Compound; Symmetry; Case; Method; Remark; Result; measured
MgIn3SnP5; Cm; -; DD-r2SCANH with spin-orbit coupling; -; DD-r2SCANH minimum direct gap minus fundamental gap 0.00 eV; -
CuBe2BS4; I-42m; temperature: 300; Boltzmann equation in PET-MAD, on a structure that the potential relaxed and DFT didn't; -; "mean lattice thermal conductivity κL at 300 K (BTE, machine learning potential) 18.83 W/(m·K); lattice thermal conductivity along the most conductive direction at 300 K from the Boltzmann transport equation with a machine-learned potential 18.85 W/(m·K); phonon thermal conductivity κph in the direction where it is lowest, from the Boltzmann equation with an ML potential at 300 K 18.80 W/(m·K); κph anisotropy ratio (max/min, 300 K, MLFF + BTE) 1.00; isotopically pure mean κL at 300 K (MLIP, BTE) 19.23 W/(m·K); phonon ⟨Γ/ω⟩ at 300 K (MLIP, BTE) 0.88 %"; -
La2NiTiO6; P21/c; -; r2SCAN+U; -; frequency of the lowest-lying optical mode 69 cm^-1; -
Mg2Ti6Zn; Fmmm; -; r2SCAN+rVV10; -; net magnetization 0.00 μ_B/atom; -
CuNOF4; Cc; -; r2SCAN+rVV10; -; "D_calc 3.32 g cm⁻³; decomposition energy ΔEd (compound minus competing phases) 21 meV/atom; E_coh per atom 3.36 eV atom⁻¹"; -
CuNi3O7; P-1; -; r²SCAN; -; average volume per atom 10.3 Å³ per atom; -
BaBe8As2P4; Immm; -; r2SCAN+rVV10; -; net magnetization 0.00 μ_B/atom; -
Cs2Cd5SnSe8; P-42m; -; HSE06; -; calculated energy band gap 0.71 eV; -
Na2InAlSn4; P21; -; r²SCAN; -; formation enthalpy -0.18 eV atom⁻¹; -
InAlSb2; P-4m2; -; r2SCAN+rVV10; -; "D_calc 5.04 g cm⁻³; decomposition energy ΔEd (compound minus competing phases) 8 meV/atom; E_coh per atom 3.21 eV atom⁻¹"; -
HfNb2Cu; P42/mmc; -; r²SCAN; -; net magnetization 0.00 μ_B/atom; -
RbAu2In3; P-3m1; -; r²SCAN; -; bulk modulus 32 GPa; -
TiPt8; I4/mmm; -; r²SCAN; -; "G 91 GPa; tensile modulus 245 GPa"; -
RaPt; P63/mmc; -; r²SCAN; -; average volume per atom 32.5 Å³ per atom; -
Y2Zr2O7; Fd-3m; -; r²SCAN; -; net magnetization 0.00 μ_B/atom; -
SnSe; R3m; -; r2SCAN+rVV10; -; average volume per atom 27.0 Å³ per atom; SnSe (Fm-3m): volume = 27.27 Å³/atom (diffraction)
CsCa2; P6_3/mmc; -; r²SCAN; the magnetic order is undecided; "maximum magnetic moment on an individual atom 0.05 μ_B; saturation magnetisation μ_0M_s 0.00 T; absolute DOS spin polarization at EF 4 %"; -
LiMg6Ga2AlTe9; C222; -; an independent-particle absorption spectrum (r2SCAN+rVV10, shifted to HSE06's gap); -; "calculated absorption onset offset E_onset − Eg 0.19 eV; birefringence at a wavelength of 589 nm 0.119; refractive index n (λ = 589 nm) 2.94"; -
ScAlCTe; Pna2_1; -; r²SCAN; -; formation enthalpy -0.54 eV atom⁻¹; -
rhombohedral GeSe; R3m; wavelength: 940, thickness: 800, diameter: 10, bias: 2.8, gap: HSE06, bands: hse06; HSE06, with r2SCAN's spin-orbit correction; -; calculated bandgap of the photodiode absorber 0.60 eV; -
Hg4Se3S; Pmn2_1; -; r2SCAN+rVV10; -; net magnetization 0.00 μ_B/atom; -
monoclinic ZrO2; P21/c; -; DD-r2SCANH with spin-orbit coupling; -; calculated energy band gap 5.96 eV; band gap = 5.5 eV
BaTiSi2O7; P4bm; -; HSE06; -; "calculated Eg^dir 5.27 eV; calculated Eg (with SOC) 5.24 eV"; -
TlCoTe2; P-3m1; -; r²SCAN; the magnetic order is undecided; net magnetization 0.03 μ_B/atom; -
Fe2CoAl; Immm; -; r²SCAN; -; "D_calc 6.91 g cm⁻³; decomposition energy ΔEd (compound minus competing phases) 51 meV/atom; D(EF) 0.57 per eV per atom"; -
CuAu-type MgIn; -; -; r²SCAN; -; "D_calc 5.09 g cm⁻³; decomposition energy ΔEd (compound minus competing phases) -10 meV/atom; E_coh per atom 2.19 eV atom⁻¹; D(EF) 0.36 per eV per atom"; -
HfGeTe4; Pmn21; -; rev-vdW-DF2; -; calculated energy band gap 0.33 eV; HfGeTe4 (Cmc21): band gap = 0.6 eV (UV-vis-NIR absorption)
Sn7Sb2Te2; R-3m; -; PBEsol; -; formation enthalpy -0.09 eV atom⁻¹; -
Sr2PtInGaAs3; P3m1; (01-13) slab; r²SCAN; -; surface energy per unit area 0.73 J m⁻²; -
SrPtBi; P-6m2; -; r2SCAN+rVV10; -; formation enthalpy -0.83 eV atom⁻¹; -
MnAg3; Imma; -; r²SCAN; -; bulk modulus 100 GPa; -
CdP2; Pna2_1; -; HSE06; -; calculated energy band gap 2.11 eV; CdP2 (P43212): band gap = 2.02 eV (single crystal, 293 K)